ZrMoN (P4/nmm), wavelength: 633, thickness: 10 by r²SCAN, from the optical spectrum => plasma energy of the free electrons 5.03 eV
BaCa₇Hf₁₂O₃₂ (Cm) by r2SCAN => density 6.83 g/cm³, energy above competing phases 76 meV/atom, cohesive energy 7.15 eV/atom
NaGe₃P₃ (Pmc2₁) by r2SCAN => formation energy -0.2 eV/atom
ordered In₀.₅Al₀.₅N (Pna2₁), iron replacing indium by r²SCAN, against HSE06's band edges => defect's donor level, below the conduction-band bottom 2.12 eV, defect's deepest level, from the nearer band edge 0.66 eV
Ca3MgSe4 (P4/mmm) by r²SCAN+rVV10 => density 3.90 g/cm³, energy above competing phases 34 meV/atom, cohesive energy 4.49 eV/atom
Ag2Nb4O11 (Cc) by r2SCAN => magnetic moment 0.0 μB/atom
CsK2Cu3As2 (R-3m) by r2SCAN => bulk modulus 26 GPa
Ag₆Au₃Cd₂(1̄12) (P1̄) by r2SCAN => work function 4.6 eV
AgO (P42/mmc) by r2SCAN => formation energy -0.2 eV/atom [experimental value: Ag2O2 (P21/c): formation enthalpy -24.28 kJ/mol]
LiMg14AlO16 (P4/mmm) by r2SCAN => magnetic moment 0.0 μB/atom
Sc4C2Cl5 (C2/m) by r²SCAN+rVV10 => magnetic moment 0.0 μB/atom
tantalum phosphide (I4₁md) by r2SCAN => density 11.19 g/cm³, energy above competing phases -189 meV/atom, cohesive energy 6.67 eV/atom, states at Fermi level 0.04 per eV per atom [experimental value: density 10.9 g/cm³ (NbAs type)]
LaRuSi(001) (P4/nmm) by r²SCAN+rVV10 => surface energy 0.6 J/m2
Ca₂Mg₃Ag₉ (C222) by r2SCAN => adsorption energy of H2O by r2SCAN -0.82 eV, adsorption energy of NH3 by r2SCAN -0.89 eV, adsorption energy of H2O less that of NH3 by r2SCAN 0.076 eV
Ti2GaN (P63/mmc) by r2SCAN => mean energy of a set of vacancies 2.27 eV
Sc₄CoAs (Pnma) by r2SCAN => density 4.47 g/cm³, energy above competing phases 30 meV/atom, cohesive energy 4.57 eV/atom, states at Fermi level 0.45 per eV per atom
LaAg2Cd (Fm-3m) by r2SCAN => magnetic moment 0.0 μB/atom
Fe₅B₂ (C2/c) by r2SCAN => density 7.31 g/cm³, energy above competing phases 63 meV/atom, cohesive energy 5.25 eV/atom, states at Fermi level 0.46 per eV per atom
Lu₂Co₂Al (Immm) by r2SCAN => magnetic moment 0.0 μB/atom
AuAl₃₁ (Pm3̄m), Au at infinite dilution by r2SCAN => heat of solution of the dopant -0.47 eV, heat of solution of the dopant at saturation 0.98 eV, change of volume by one atom of the dopant 0.5 Å³, binding energy of the dopant with a vacancy 0.20 eV
Ti3Al (P63/mmc) by r2SCAN => shear modulus 65 GPa, Young's modulus 165 GPa [experimental value: shear modulus 59 GPa, Young's modulus 146 GPa (α2)]
As₂TeSe₂ (P2₁/c) by the study of doping limits (r²SCAN+rVV10, against HSE06's band edges) => p-type doping limit above the valence-band top -0.05 eV, n-type doping limit below the conduction-band bottom 0.16 eV
Dy₂Co₂In (Cmmm) by r2SCAN (remark: 4f moments left out) => largest atomic moment 1.52 μB, magnetisation 0.00 T, size of the spin polarisation at Fermi level 0.00 %, lead of parallel spins over the best other order -29 meV per magnetic atom
ZnAl(0001) (R3̄m), sites: 1 by RPA, on RPBE's structures => adsorption energy of H in the RPA 0.47 eV
Bi₂₄PdAs₇S₄₈ (P1) by HSE06 => computed least direct gap 1.35 eV
Sc₃CP (Cmcm) by r2SCAN => surface energy of the lowest termination of the easiest face 1.29 J/m²
ordered Mg₀.₂₅Cd₀.₇₅S (Pmn2₁) by HSE06 => computed least direct gap 2.74 eV, computed band gap with spin-orbit coupling 2.72 eV, density 4.11 g/cm³, energy above competing phases 4 meV/atom
YIrCd2 (Cmcm) by r2SCAN => density 9.80 g/cm³, energy above competing phases 61 meV/atom, cohesive energy 3.78 eV/atom, states at Fermi level 0.55 per eV per atom
ordered Mg₀.₅Hg₀.₅Se(110) (I4̄2d) by r²SCAN+rVV10 => ionization potential 6.1 eV
Li4Mn3O7 (P-1) by r²SCAN+U => computed least direct gap 1.74 eV
K₃GdI₆ (P2₁/c) by an estimate of Ce³⁺'s light (r²SCAN+U ΔSCF and a learned potential's force constants) => estimated Stokes shift of Ce³⁺ 0.09 eV, estimated width of each of Ce³⁺'s two emission bands at 300 K 116 meV
alpha-zinc pyrovanadate, neutral vanadium monovacancy by r2SCAN => change of the net moment by a vacancy 1 μB